Computed values

According to PET-OMAD-S (machine-learned potential), Li3Zn (Fm-3m, #225) has a Voigt–Reuss–Hill shear modulus of 8.67 GPa, an E_Hill of 23.33 GPa, a C11 of 27.76 GPa, a C12 of 23.83 GPa, a C44 of 20.43 GPa and a Poisson's ratio (Voigt–Reuss–Hill average) of 0.345.
According to r2SCAN, Ge3Si4C3 (R3m, #160) (under 6 GPa pressure) has a unit cell dimension a of 3.364 Å, a lattice constant c of 43.70 Å, a mass per unit volume of 4.261 g/cm^3, a mean NN distance of 1.968 Å, a min. Ge–1NN distance of 2.047 Å and a maximum distance from Ge to its first-shell neighbors of 2.375 Å.
At the r2SCAN level, SmAg2Ge2 (I4/mmm, #139) shows a ΔEf of -0.43 eV per atom.
At the PET-OMat-S (machine-learned potential) level, LiMgCu12Al2 (Imm2, #44) (under biaxial strain of -1.6% in the (010) plane) shows a strain energy per atom of 4.793 meV/atom and an average in-plane stress (σxx + σyy)/2 (tensile > 0) of -4.079 GPa.
At the PET-OMat-S (machine-learned potential) level, PbGe2Se3 (P2_1/m, #11) (remark: without LO-TO splitting) shows an ω_max(Γ) of 187 cm⁻¹.
At the evGW0@r2SCAN level, Al8N7As (Fmm2, #42) shows a calculated smallest direct gap of 2.285 eV.
According to HSE06, NaP3O8 (C2/m) has a calculated electronic band gap of 6.80 eV.
According to rev-vdW-DF2, Si (Pm-3m) (started as R-3m) has an atomic volume of 16.3 Å3/atom. In the lab, Si (Fd-3m) shows a volume of 20.02 Å³/atom (300 K, diffraction).
According to HSE06, Ba2CuO2F (R-3m, #166) has a calculated electronic band gap of 3.97 eV.
According to PBEsol, a nanosheet of NaC12 has a ΔEf of -0.01 eV per atom.
According to MACE-MPA-0+D3(BJ) (machine-learned potential), Mg4Zn3O7 (R-3m, #166) (R-3m configuration, 43% heteroatomic pairs) has an atomic volume of 9.6 Å3/atom.
According to r2SCAN, ZrMn4In (F-43m, #216) (tetrahedral magnetic structure) has a magnetization M of 0.00 Bohr magnetons per atom.
At the PET-MAD-S 1.6 (machine-learned potential) level, YAu4Ag2 (I4/mmm, #139) (under biaxial strain of +1% in the (001) plane) shows an atomic volume of 19.7 Å3/atom.
At the PET-OMat-S (machine-learned potential) level, HfNiGe (P21/m) shows a Debye temperature from elastic constants of 340.2 K.
According to PBEsol, LuNbN2 (P6_3/mmc, #194) has a B0 of 265 GPa.
At the PET-OMAD-S+D3(BJ) (machine-learned potential) level, YScGaN3 (Imm2, #44) shows a lowest optical-branch frequency at the BZ center (negative for an imaginary mode) of -147.9 cm⁻¹.